Computed values

Within PBEsol, hexagonal VHf [P6̄m2] is found to have a magnetic moment of 0.5 μB/atom.
tetragonal InLuN₂ [P4/mmm] was studied in r2SCAN, where its density equals 10.03 g/cm³, its mean distance to the nearest neighbour equals 2.358 Å, its lattice constant a equals 3.334 Å, its lattice constant c equals 4.734 Å and its mean distance from the Lu site to its 6 nearest neighbours equals 2.361 Å.
Within r2SCAN, monoclinic ordered Sn₀.₅Ge₀.₅ [C2/m] (+2.25% biaxial strain in the (001) plane) is found to have a density of states at the Fermi level of 0.477 states/eV per atom.
Within r2SCAN, cubic Zn₂PtTi [Fm3̄m] is found to have a formation energy of -0.5 eV/atom.
monoclinic Na₂H₂NCl [Pm] was studied in PBE, where its mean distance from the N site to its first shell of neighbours equals 1.040 Å.
Within LDA, CsCl-type FeCo (at 3 GPa) (remark: without LO-TO splitting) is found to have a highest zone-center phonon of 244 cm-1.
Within PBEsol, rhombohedral ordered In₀.₂₅Ga₀.₂₅Al₀.₅P [R3m] (-3% biaxial strain in the (0001) plane) is found to have a lowest optical phonon at the zone centre (negative if imaginary) of 48.57 cm⁻¹.
orthorhombic Sn₂Li₇ [Cmmm] (+0.5% uniaxial strain along [010]) was studied in r2SCAN, where its lattice constant a equals 9.741 Å, its lattice constant b equals 13.83 Å, its lattice constant c equals 4.698 Å, its density equals 3.001 g/cm³, its mean distance to the nearest neighbour equals 2.733 Å and its shortest distance from Sn to its first shell of neighbours equals 2.818 Å. In the lab, Sn2Li7 (Cmmm) shows a = 9.8, b = 13.8, c = 4.75 Å (diffraction, on the paper's own axes). In the lab, unstrained Sn2Li7 (orthorhombic, Cmmm) shows a density of 2.96 g/cm³ (from lattice constants).
Cd3SSeTe [P3m1] was studied in PET-MAD-S 1.6 (machine-learned potential), where its volume equals 30 Å³/atom.
cubic trigermanium tetranitride [I4̄3d] was studied in PBEsol, where its static dielectric constant equals 12. Measurements on Ge3N4 (phase not stated) find a static permittivity of 6.5 (film).
pyrargyrite silver orthothioantimonite (at 1.5 GPa) was studied in PBEsol, where its hole mass (harmonic mean over directions) equals 0.450 m_e.
Within PBEsol, monoclinic IrHfGe₂Si₂ [C2] (at 5 GPa) is found to have a lattice constant a of 4.761 Å, a lattice constant b of 8.074 Å, a lattice constant c of 5.199 Å, a density of 10.66 g/cm³, a mean distance to the nearest neighbour of 2.668 Å and a mean distance from the Ir site to its 10 nearest neighbours of 2.710 Å.
Within optB86b-vdW, InGaAl2N4 [P3m1] (+2% biaxial strain in the (11-20) plane) is found to have a hole mass (harmonic mean over directions) of 0.693 m_e.
Within rev-vdW-DF2, α-germanium(II) telluride is found to have an energy relative to the rocksalt structure of -18.13 meV/atom.
orthorhombic ordered Sn₀.₅Ge₀.₅Pb₃ [Amm2] was studied in PBEsol, where its volume equals 30 Å³/atom.
tetragonal SnFe₄Ti₂C [P4/mmm] was studied in PBEsol, where its lattice constant a equals 3.977 Å, its lattice constant c equals 5.785 Å, its density equals 8.162 g/cm³ and its mean distance to the nearest neighbour equals 2.419 Å.
Within PBEsol+D3, monoclinic NaO₃Cl [P2₁/m] is found to have a bulk modulus of 36 GPa. Experimentally, NaO3Cl (cubic, P213) has a bulk modulus of 25.58 GPa (298 K, adiabatic, from single-crystal constants, ultrasonic pulse).
tetragonal VTa₃S₁₀ [P4mm] was studied in PET-OMat-S (machine-learned potential), where its lowest optical phonon at the zone centre (negative if imaginary) equals -115.8 cm⁻¹.
rhombohedral Sn₃S₂Se₄ [R3] was studied in LDA, where its calculated band gap equals 0.4 eV.
rhombohedral Zn₃SrO₄ [R3̄m] was studied in rigid-ion Morse (force field), where its shear modulus (Hill average) equals 73.44 GPa, its Young's modulus (Hill average) equals 188.1 GPa, its elastic constant C11 equals 222.2 GPa, its elastic constant C12 equals 105.1 GPa, its elastic constant C13 equals 86.53 GPa and its elastic constant C33 equals 289.2 GPa.
trigonal ZrSeTe [P3m1] was studied in r²SCAN+rVV10, where its elastic constant C33 equals 36.27 GPa, its elastic constant C44 equals 11.70 GPa and its Poisson's ratio (Hill average) equals 0.217.
cubic Ag₂LiGe [Fm3̄m] was studied in PBE, where its lattice constant a equals 6.435 Å, its density equals 7.361 g/cm³ and its mean distance to the nearest neighbour equals 2.786 Å. Experiment gives Ag2LiGe (Fm-3m) a = 6.326 Å (diffraction).
Within PBEsol, monoclinic InCu₂ScO₄ [C2/m] (-0.75% uniaxial strain along [001]) (remark: doubtful) is found to have a hole mass (harmonic mean over directions) of 3.406 m_e.
zinc-blende boron monoarsenide was studied in r2SCAN, where its Poisson's ratio (Hill average) equals 0.136, its Vickers hardness (empirical estimate) equals 20.67 GPa, its longitudinal speed of sound in a polycrystal equals 7.907 km/s, its transverse speed of sound in a polycrystal equals 5.134 km/s and its elastic Debye temperature equals 700.5 K. Measurements on it find a Poisson's ratio of 0.22 (cubic), a Knoop hardness of 1900 kgf/mm² (sphalerite) and a Debye temperature of 668 K (single crystal, calorimetric, low-temperature heat capacity).
orthorhombic HfSi₂N₄ [Imma] was studied in GFN1-xTB (tight binding), where its volume equals 10 Å³/atom.
Within PBEsol, orthorhombic sodium lanthanum titanate [Amm2] is found to have a lattice constant a of 7.792 Å, a lattice constant b of 5.446 Å, a lattice constant c of 5.446 Å, a density of 5.081 g/cm³, a mean distance to the nearest neighbour of 2.073 Å and a shortest distance from Na to its first shell of neighbours of 2.707 Å.
Within GFN1-xTB (tight binding), monoclinic SnSi₅Ge₆ [C2] (+1% biaxial strain in the (010) plane) is found to have a volume of 24 Å³/atom.
rhombohedral TiSi₄C₅ [R3m] was studied in GFN1-xTB (tight binding), where its elastic Debye temperature equals 813.1 K.
Within PBE, a two-dimensional structure of lead monoselenide (+2.4% biaxial strain in its plane) is found to have an ionization potential of 4.7 eV.
Within PBE, tetragonal Ni₃Co₄Fe₇ [P4/mmm] is found to have a density of states within about 0.4 eV of the Fermi level of 0.942 states/eV per atom, a spin polarisation near the Fermi level of -62.43 % and a largest spin moment on one atom of 2.783 μB.
Within PBEsol, Ba2ZrTiS6 [P-3m1] (-3.6% biaxial strain in the (11-20) plane) is found to have a calculated band gap of 0.0 eV.
monoclinic ordered Cd₀.₇₅Zn₀.₂₅Se₀.₅Te₀.₅ [Cm] was studied in LDA, where its volume equals 29 Å³/atom.